compound & space group & case & experimental value & theory & remark & result \\
\hline
Al1 In3 N7 Sc3 & Cm, monoclinic & - & - & r²SCAN & - & electron effective mass m* 0.52 mₑ \\
WC-type tantalum mononitride & - & (0001) plane strained biaxially by +2.4%, remaining dimensions unchanged & - & GGA-PBE & without LO-TO splitting & highest Γ-point phonon frequency 482 cm⁻¹ \\
InGaAlP3 & Cm & - & - & GGA-PBE & - & distance from gallium to the closest atom in its first coordination shell 2.384 Å; first-shell Ga bond distance (max.) 2.409 Å \\
S1 Se1 Te1 Zn3 & P3m1, trigonal & +3% biaxial strain parallel to (11$\bar{2}$0) & - & SevenNet-l3i5 (machine-learned potential) & - & volume per atom 25.2 A^3/atom \\
rock-salt InAs & Fm-3m & - & InAs (F-43m): volume 27.79 Å³/atom (diffraction) & CHGNet 0.3.0 (machine-learned potential) & - & volume per atom 23.6 A^3/atom \\
ordered NbAs$_{0.5}$P$_{0.5}$ & Cm, monoclinic & - & - & GGA-PBE & - & volume per atom 16.8 A^3/atom \\
tungsten telluride (WTe$_2$) & - & 2D form, uniaxial strain of +1.6% in the sheet plane, transverse to the shortest primitive vector & - & GGA-PBEsol & - & lowest optical-branch frequency at the BZ center (negative for an imaginary mode) 121.7 cm⁻¹ \\
Nb & Im-3m & - & volume 18.56 Å³/atom (diffraction) & LDA & - & volume per atom 17.1 A^3/atom \\
B1 silver(I) bromide & - & -1% biaxial strain parallel to (111) & unstrained AgBr (rocksalt, Fm-3m): electron mass 0.288 m_e (polaron mass, cyclotron resonance) & AM05 & - & electron effective mass m* 0.19 mₑ \\
inverse perovskite Ti$_3$AlN & - & +1.5% biaxial strain parallel to (001) & - & r²SCAN & - & energy difference ΔE with respect to the unstrained lattice 2.215 meV per atom; avg. in-plane stress (+ = tension) 2.053 GPa \\
Mo1 Pt1 Se3 Te1 & P3m1, trigonal & - & - & PBE+D3(BJ) & - & volume per atom 21.0 A^3/atom \\
Al1 In1 Se3 & C2/m, monoclinic & uniaxial strain ∥ [100]: +4.5%, transverse dimensions constant & - & GGA-PBEsol & - & energy difference ΔE with respect to the unstrained lattice 9.358 meV per atom; σ (uniaxial, tension positive) 2.744 GPa \\